Simulation summary

According to HISS, Cs₃La₃Sb₄ [#220] has a calculated band gap by HISS of 1.26 eV and a calculated excess of the least direct gap over the band gap by HISS of 0.20 eV.
According to HISS, CsKNiAs₂ [#63] has a calculated band gap by HISS of 1.95 eV and a calculated excess of the least direct gap over the band gap by HISS of 0.33 eV.
According to HISS, K3As7 [P-3] has a calculated band gap by HISS of 2.55 eV and a calculated excess of the least direct gap over the band gap by HISS of 0.02 eV.
At the HISS level, NaCaSb [#216] shows a calculated band gap by HISS of 2.37 eV and a calculated excess of the least direct gap over the band gap by HISS of 0.38 eV.
According to HISS, Cs₃Au₃As₂ [#166] has a calculated band gap by HISS of 2.04 eV and a calculated excess of the least direct gap over the band gap by HISS of 0.02 eV.
According to HISS, Sb₂OS₂ (antimony oxysulfide) [#56] has a calculated band gap by HISS of 2.62 eV and a calculated excess of the least direct gap over the band gap by HISS of 0.29 eV.
According to HISS, ReO3-type uranic oxide has a calculated band gap by HISS of 4.01 eV and a calculated excess of the least direct gap over the band gap by HISS of 0.35 eV. Experimentally, it has a band gap of 2.17 eV (experimental value quoted from Idriss).